First-principles data

ordered Mg<sub>0.5</sub>Hg<sub>0.5</sub>S (P-4m2, tetragonal) | r2SCAN | wavenumber of the most intense Raman band in the region above 50 cm⁻¹ 53 cm⁻¹ | differential Raman cross-section per unit volume of the most intense peak above 50 cm⁻¹ 3043.9 10⁻⁹ per cm and steradian | total Raman dS/dΩ (non-LO modes with ω > 50 cm⁻¹) 3564.7 10⁻⁹ per cm and steradian | area fraction of the strongest peak in the Raman spectrum 85 % | maximum zone-center phonon frequency without the nonanalytic correction 347 cm⁻¹
Ca4ZnO5 (I4) | DD-RSH-CAM with spin-orbit coupling | calculated energy band gap 6.37 eV
niobium vanadium oxide (Nb<sub>3</sub>VO<sub>8</sub>) (Cm, monoclinic) | r2SCAN+U | modulus of rigidity 54 GPa | tensile modulus 145 GPa
Al2Si4O10(O2) (P-1), (001) surface | r2SCAN+rVV10 | E<sub>vac</sub> − E<sub>VBM</sub> 7.50 eV
cadmium zinc telluride (Cd<sub>2</sub>ZnTe<sub>3</sub>) (Cc, monoclinic) | rev-vdW-DF2 | magnetic moment 0.00 μB/atom
AlGeTe (R-3m) | evGW0 from r2SCAN | evGW0 direct band gap 1.45 eV
titanium tungsten oxide (TiW<sub>2</sub>O<sub>8</sub>) (C2/c, monoclinic) | HSE06 | calculated minimum direct band gap 4.02 eV | volumetric mass density 6.92 g cm⁻³ | formation energy with respect to competing phases 136 meV/atom
dysprosium hafnium nitride (DyHf<sub>4</sub>N<sub>6</sub>) (Cmcm, orthorhombic) | r2SCAN | formation energy from the elements -1.98 eV per atom
Ni<sub>5</sub>AsSe<sub>2</sub> (I4/mmm, tetragonal) | r2SCAN (remark: the magnetic order is undecided) | magnetic moment 0.07 μB/atom
bismuth niobium tungsten oxide (Bi<sub>3</sub>Nb<sub>12</sub>WO<sub>36</sub>) (P1, triclinic) | r2SCAN | largest local moment 0.37 μ_B | spontaneous magnetization 0.02 T
cubic perovskite CsCdBr3 (Pm-3m), (211) surface | r2SCAN+rVV10 | surface formation energy 0.28 J/m²
ordered LiIn<sub>0.5</sub>Al<sub>0.5</sub>S<sub>2</sub> (I-4, tetragonal) | r2SCAN+rVV10 | modulus of rigidity 21 GPa | tensile modulus 54 GPa
Rb<sub>2</sub>InGe<sub>4</sub>As<sub>7</sub> (Cm, monoclinic) | HSE06 | calculated minimum direct band gap 0.11 eV | calculated E<sub>g</sub>^SOC 0.08 eV
Tb5Se4 (R-3m) | r2SCAN | formation energy from the elements -1.79 eV per atom
Hf-Rh-Cu compound HfRhCu<sub>2</sub> (I4/mmm, tetragonal), (1 1 4) surface plane | r2SCAN | surface formation energy 2.15 J/m²
GaSbTe<sub>2</sub> (R-3m, rhombohedral) | r2SCAN+rVV10 | modulus of rigidity 33 GPa | tensile modulus 78 GPa
Ni<sub>2</sub>GaO<sub>2</sub>(BO<sub>3</sub>) (Pbam, orthorhombic), (2 0 1) surface plane | r2SCAN+U | surface formation energy 1.19 J/m²
Li<sub>2</sub>ZnGeTe<sub>4</sub> (I-4, tetragonal) | the study of doping limits (r2SCAN, against HSE06's band edges) | n-type Fermi-level pinning position below the conduction band edge 0.50 eV | p-type pinning energy relative to the VBM 0.48 eV | doping limit (lesser of n-type and p-type) 0.48 eV
La-Rh-Ga compound LaRh<sub>3</sub>Ga<sub>2</sub> (P6/mmm, hexagonal), (20-21) surface plane | r2SCAN | surface formation energy 1.56 J/m²
NaCl-type thallous iodide | r2SCAN+rVV10 | volumetric mass density 6.51 g cm⁻³ | formation energy with respect to competing phases 18 meV/atom | cohesive energy 2.59 eV per atom; vs expt.: TlI (Cmcm): density 7.1 g/cm³ (298 K), cohesive energy 425 kJ/mol (heats of formation)
lithium scandium bromide (C2, monoclinic) | r2SCAN+rVV10 | modulus of rigidity 14 GPa | tensile modulus 34 GPa
barium zirconium oxide (Ba<sub>4</sub>Zr<sub>3</sub>O<sub>10</sub>) (I4/mmm, tetragonal) | r2SCAN+U ΔSCF, scaled to measurement | est. first 4f-to-5d transition energy of Ce(III) in absorption 3.60 eV
copper tantalum oxide (CuTaO<sub>3</sub>) (C2/m, monoclinic), face: (0 0 1) | a search for surface states (r2SCAN) | calculated energy range of the band gap covered by surface states 0.02 eV | calculated band gap narrowing due to occupied surface states 0.02 eV | calculated extent of unoccupied surface states into the band gap 0.00 eV
lithium barium cadmium phosphide (Li<sub>2</sub>Ba<sub>4</sub>Cd<sub>3</sub>P<sub>6</sub>) (Cmcm, orthorhombic) | r2SCAN | volumetric mass density 4.77 g cm⁻³ | formation energy with respect to competing phases -25 meV/atom | cohesive energy 3.29 eV per atom
lanthanum zinc germanide (La<sub>2</sub>Zn<sub>6</sub>Ge<sub>3</sub>) (P-62m, hexagonal) | r2SCAN | cell volume per atom 19.2 Å³ per atom; vs expt.: volume 19.41 Å³/atom (diffraction)
strontium vanadium oxide (Sr<sub>4</sub>V<sub>4</sub>O<sub>11</sub>) (Pm, monoclinic) | r2SCAN+U | volumetric mass density 5.13 g cm⁻³ | formation energy with respect to competing phases 31 meV/atom
PbCuAsO<sub>4</sub> (P-1, triclinic) | r2SCAN | high-frequency dielectric constant ε<sub>∞</sub> (r2SCAN) 4.29
Al2SeS2 (I41md) | r2SCAN+rVV10 | cell volume per atom 24.0 Å³ per atom
hafnium vanadium arsenide (HfVAs) (I4/mmm, tetragonal), (1 1 2) surface plane | r2SCAN (remark: on (112), next to Hf and V) | adsorption energy ΔE<sub>ads</sub> of CH<sub>4</sub> dissociated into neighboring fragments, calculated with r2SCAN -1.87 eV
Y-Co-Al compound Y<sub>10</sub>CoAl<sub>3</sub> (P6<sub>3</sub>/mmc, hexagonal) | r2SCAN+rVV10 (remark: the magnetic order is undecided) | magnetic moment 0.09 μB/atom
Ca3VN3 (Cmcm), interstitial H | the study of a defect in DD-RSH-CAM (on r2SCAN+rVV10's structures) | acceptor charge transition level (CTL) of the defect above E<sub>V</sub> in DD-RSH-CAM 2.32 eV | min(E<sub>T</sub> − E<sub>V</sub>, E<sub>C</sub> − E<sub>T</sub>) for the deepest defect level in DD-RSH-CAM 1.14 eV | DD-RSH-CAM donor level of H<sub>i</sub> below the conduction band minimum 1.14 eV
Sc3SbTe2 (Immm) | r2SCAN+rVV10 | elongation of the equilibrium crystal habit 1 | flatness of the minimum-surface-energy crystal shape 1.02 | mean specific surface energy of the Wulff polyhedron 0.60 J/m² | 5 nm particle formation energy -1.130 eV per atom | Wulff shape sphericity Ψ 0.82